SrPb4Te2Se3 in Cm, No. 8 (same cell size and shape as CaPb4Te2Se3) was studied in hybrid DFT (HSE06), where its computed minimum direct band gap equals 1.548 eV.
Within r²SCAN+D3(BJ), Cs2HfO3 in P2_1/c, No. 14 is found to have a computed minimum direct band gap of 3.658 eV.
zinc fluorotitanate in Fm-3m, No. 225 (16 GPa) was studied in evGW0@r²SCAN, where its computed minimum direct band gap equals 10.08 eV.
Within DFT (LDA), Ba3AsClBr2 in P4/mmm is found to have a computed minimum direct band gap of 0.720 eV.
InNbP2O8 in C2/m (at 9 GPa) was studied in DFT (LDA), where its computed minimum direct band gap equals 1.167 eV.
Within evGW0@r²SCAN, Mg2Zn6SeSTe6 in Cm, No. 8 is found to have a computed minimum direct band gap of 2.591 eV.
sodium cyanide in R3m, No. 160 was studied in hybrid DFT (HSE06), where its computed minimum direct band gap equals 7.246 eV.
Within rev-vdW-DF2, SnPSe in Pnna, No. 52 is found to have a computed minimum direct band gap of 1.117 eV.
Within r²SCAN0, Al6C3N2 in R-3m, No. 166 is found to have a computed minimum direct band gap of 2.161 eV.
Within LC-ωPBE, orthorhombic silicon(IV) sulfide (+2% axial strain in the [001] direction) is found to have a computed minimum direct band gap of 9.825 eV.
Ti3SnO8 in Immm, No. 71 was studied in hybrid DFT (HSE06), where its computed minimum direct band gap equals 3.436 eV.
AlNF in C2/m, No. 12 was studied in sX-LDA, where its computed minimum direct band gap equals 0.452 eV and its directionally averaged hole effective mass (harmonic mean) equals 0.176 m_0.
CaSnC2O6 in R-3, No. 148 was studied in hybrid DFT (HSE06), where its computed minimum direct band gap equals 4.840 eV and its median energy of optical transitions equals 8.799 eV.
AlHfTaO6 in P4_2nm, No. 102 (same cell size and shape as AlGeTaO6) was studied in DD-r²SCANH, where its computed minimum direct band gap equals 5.254 eV.
Within hybrid DFT (HSE06), PbFBr in Cmcm, No. 63 (starting from the P21/m structure) is found to have a computed minimum direct band gap of 3.782 eV.
Within hybrid DFT (HSE06), SrCaO2 in R-3m (+2% biaxial strain in the (0001) plane) is found to have a computed minimum direct band gap of 5.183 eV, a directionally averaged hole effective mass (harmonic mean) of 0.906 m_0, an E(ε) − E(0) of 7.830 meV atom⁻¹ and a mean in-plane stress σ∥ (positive = tensile) of 4.077 GPa.
Ca2Al2SiGeO8F2 in C2, No. 5 was studied in MS1, where its computed minimum direct band gap equals 5.256 eV.
Mg3Y2O6 in R3m, No. 160 was studied in LAK, where its computed minimum direct band gap equals 2.890 eV.
Within hybrid DFT (HSE06), Ca2ZnSb2 in C2/m, No. 12 (+2% equibiaxial strain in (010)) is found to have a computed minimum direct band gap of 0.386 eV, an E(ε) − E(0) of 5.876 meV atom⁻¹ and a mean in-plane stress σ∥ (positive = tensile) of 1.640 GPa.
Within GW (G0W0 from r²SCAN), elemental nitrogen in R-3c, No. 167 (under +1.2% shear between [1-100] and [11-20]) is found to have a computed minimum direct band gap of 13.65 eV. Experimentally, N2 (Pa-3) has an optical gap of 8.5 eV (film, 6 K, VUV absorption).
InGa3Al2N6 in R3 (-3% biaxial strain in the (11-20) plane) was studied in r²SCAN+D3(BJ), where its computed minimum direct band gap equals 2.678 eV.
CaGa2SSe3 in P1, No. 1 was studied in hybrid DFT (HSE06), where its computed minimum direct band gap equals 3.515 eV and its directionally averaged hole effective mass (harmonic mean) equals 0.990 m_0.
C4H12Si in Pnma, No. 62 was studied in DD-PBE0, where its computed minimum direct band gap equals 9.549 eV.
Within DFT-PBEsol, Ag7Zr6F31 in R-3 (+0.5% uniaxial strain along [11-20]) is found to have a computed minimum direct band gap of 2.666 eV.
Ge2CdS2Te in P-3m1 was studied in DFT (r2SCAN), where its computed minimum direct band gap equals 1.236 eV.
Within r²SCANh, Mg4Sn3S7 in Imm2, No. 44 is found to have a computed minimum direct band gap of 1.212 eV.
Within r²SCANh, C6H14N8NiO2 in P2_1/c, No. 14 is found to have a computed minimum direct band gap of 2.553 eV.
Within hybrid DFT (HSE06), Na2AlBO4 in I-4, No. 82 is found to have a computed minimum direct band gap of 6.637 eV.
C18H4F4N4S4 in P-1 was studied in revM06, where its computed minimum direct band gap equals 3.756 eV.
Within hybrid DFT (HSE06), baddeleyite-type titanium(IV) oxide in P2_1/c, No. 14 is found to have a computed minimum direct band gap of 3.781 eV. Experimentally, TiO2 (anatase, I41/amd) has a smallest direct gap of 3.5 eV.
Sb6WO12 in R-3, No. 148 was studied in hybrid DFT (HSE06), where its computed minimum direct band gap equals 3.710 eV.
KAsHf2O6 in Amm2 (at 6 GPa) was studied in DFT-PBEsol, where its computed minimum direct band gap equals 3.810 eV.